According to HSE06@PBE, ordered Hf0.75Zr0.25O2 [Amm2, orthorhombic] (uniaxial [001] strain of -1%) has a theoretical smallest direct gap of 6.461 eV.

At the HSE06@PBE level, a freestanding sheet of ordered MoSe0.5S1.5 (uniaxial strain of -0.8% parallel to the shortest primitive vector) shows a theoretical smallest direct gap of 2.267 eV.

At the PBE level, a sheet of CoPS4 shows a theoretical smallest direct gap of 1.044 eV.

According to HSE06+SOC, CdF2 [Fm-3m] (on the lattice of HgF2) has a theoretical smallest direct gap of 5.303 eV. Experimentally, unstrained CdF2 (Fm-3m) has a smallest direct gap of 8.4 eV.

At the HSE06@PBE level, SiO2 [I4/mmm] (-3% uniaxial strain along [100]) shows a theoretical smallest direct gap of 7.208 eV. Experiment gives unstrained SiO2 (P42/mnm) an optical gap of 8.75 eV (single crystal, 290 K, optical absorption threshold).

According to r2SCAN, ordered Si0.125Ge0.875 [Pmm2, orthorhombic] has a theoretical smallest direct gap of 0.762 eV.

At the PBEsol+D3(BJ) level, In2GeSiO7 [Cm, monoclinic] ((100)-plane biaxial strain: -1.5%) shows a theoretical smallest direct gap of 2.257 eV.

According to r2SCAN+rVV10, PbSnO3 [Amm2] has a theoretical smallest direct gap of 2.402 eV. Experiment gives PbSnO3 (Fd-3m) a band gap of 2.8 eV (powder, UV-vis diffuse reflectance).

At the GW (G0W0@PBE) level, cubic lanthanum aluminate (ε_biax = +1.6% in the (001) plane, all other strains zero) shows a theoretical smallest direct gap of 4.829 eV. When unstrained LaAlO3 (perovskite, R-3c) is measured, the band gap is 5.6 eV.

At the B3PW91 level, ordered AlAs0.25P0.75 [P-43m, cubic] shows a theoretical smallest direct gap of 2.513 eV.

At the B3LYP level, TiZr2GeO8 [Cm, monoclinic] (at 10 GPa) shows a theoretical smallest direct gap of 5.531 eV.

At the HSE06@PBE level, InGaAl2Sb4 [Cm] (+0.5% uniaxial strain along [001]) shows a theoretical smallest direct gap of 1.067 eV.

According to revPBE, MgZnO2 [P4/mmm] (+3% uniaxial strain along [110]) has a theoretical smallest direct gap of 2.804 eV. In experiments on MgZnO2 (alloy, P63mc), the band gap is 4.5 eV (film).

At the r2SCAN+D4 level, BiSbSTe2 [R3m, rhombohedral] shows a theoretical smallest direct gap of 1.086 eV.

At the PBE0 level, zincblende cadmium sulfide [F-43m, cubic] ((001)-plane biaxial strain: +3%) shows a theoretical smallest direct gap of 2.304 eV. When unstrained CdS (zincblende, F-43m) is measured, the band gap is 2.4 eV (300 K, direct).

At the GW (G0W0@PBE) level, Al2InAsP2 [Cm, monoclinic] shows a theoretical smallest direct gap of 2.304 eV.

According to GLLB-SC, Ti2SrCaO6 [P4mm, tetragonal] ((001)-plane biaxial strain: +3%) has a theoretical smallest direct gap of 4.143 eV.

At the B3LYP level, Cu2GaAlO4 [P-3m1] shows a theoretical smallest direct gap of 4.417 eV.

At the HSE06@PBE level, WHfO5 [Pmn21, orthorhombic] (at 4 GPa) shows a theoretical smallest direct gap of 2.520 eV.

According to HSE06@PBE, MgPbSSe [P3m1, trigonal] has a theoretical smallest direct gap of 1.602 eV.

At the PBE level, BaAg2Se2 [I4/mmm] shows a theoretical smallest direct gap of 0.637 eV.

According to GW (G0W0@PBE), AlGa2N3 [P63mc, hexagonal] has a theoretical smallest direct gap of 3.594 eV. In the lab, AlGa2N3 (alloy, P63mc) shows a band gap of 4.09 eV (film, photoluminescence peak).

According to PBEsol, Al3InMg2O8 [Cm, monoclinic] (ε_biax = -2.4% in the (100) plane, all other strains zero) has a theoretical smallest direct gap of 3.419 eV.

According to PBEsol+D3, ordered ZnS0.6Te0.4 [R3m, rhombohedral] has a theoretical smallest direct gap of 0.348 eV.

According to HSEsol, Mg3O2S [P-3m1] has a theoretical smallest direct gap of 1.468 eV.

According to r2SCAN, a freestanding sheet of tungsten ditelluride has a theoretical smallest direct gap of 1.110 eV.

According to PBE0@PBE, α-Sr3P2O8 (uniaxial [11-20] strain of +1%) has a theoretical smallest direct gap of 8.364 eV.

At the r2SCAN level, SnBaS2 [P21/c, monoclinic] (+2% uniaxial deformation along [010], cell otherwise fixed) shows a theoretical smallest direct gap of 1.977 eV. When unstrained SnBaS2 (monoclinic, P21/c) is measured, the band gap is 2.4 eV.

According to vdW-DF-C09, Nowotny–Juza lithium zinc phosphide has a theoretical smallest direct gap of 1.638 eV.

At the rVV10 level, PbSnO2 [Cmc21] (at 4.5 GPa) shows a theoretical smallest direct gap of 1.418 eV.

According to GLLB-SC, Zn2CdO3 [Immm, orthorhombic] has a theoretical smallest direct gap of 1.858 eV.

At the GW (G0W0@PBE) level, AlBN2 [P3m1, trigonal] ((0001)-plane biaxial strain: -2%) shows a theoretical smallest direct gap of 6.207 eV.